We ran PET-OMat-S+D3(BJ) (machine-learned potential) on rhombohedral BeNaKGeCl6 [R3, #146] (-2% biaxial strain in the (0001) plane) and found that its volume is 27.0 Å³ per atom.

We ran MACE-MPA-0 (machine-learned potential) on Co6Sn5Al [Cmmm] and found that its volume is 14.6 Å³ per atom.

When In2Ga3AlAs6 [C222] is calculated with PBEsol, the volume is 24.5 Å³ per atom.

When AgInSeTe [R3m] (+2.4% biaxial strain in the (0001) plane) is calculated with MACE-MPA-0 (machine-learned potential), the volume is 33.0 Å³ per atom.

We ran PBEsol on orthorhombic Cu2CdO3 [Cmmm, #65] and found that its volume is 11.6 Å³ per atom.

When AlB4N5 [I-4m2] (-1.5% biaxial strain in the (100) plane) is calculated with PET-MAD-S 1.6+D3(BJ) (machine-learned potential), the volume is 6.5 Å³ per atom.

When trigonal ordered Cd0.75Zn0.25S0.25Se0.75 [P3m1, #156] is calculated with Stillinger-Weber (force field), the volume is 25.5 Å³ per atom.

When tetragonal Al7PSb6 [I-4m2, #119] (+1% uniaxial strain along [100]) is calculated with PET-MAD-S 1.6+D3(BJ) (machine-learned potential), the volume is 27.8 Å³ per atom.

We ran N12 on beta-WB [Cmcm] (+1.2% biaxial strain in the (001) plane) and found that its volume is 10.6 Å³ per atom. Experimentally, unstrained WB (I41/amd) has a volume of 10.27 Å³/atom (diffraction).

We ran rVV10 on trigonal Nb2Ta3CN4 [P3m1, #156] and found that its volume is 11.3 Å³ per atom.

We ran rigid-ion Morse (force field) on orthorhombic scandium(III) oxide [Pbcn, #60] and found that its volume is 11.4 Å³ per atom. Measurements on Sc2O3 (Ia-3) find a volume of 11.80 Å³/atom (diffraction).

When orthorhombic Zr2LaNaO6 [Pmn21, #31] is calculated with MACE-MPA-0 (machine-learned potential), the volume is 13.9 Å³ per atom.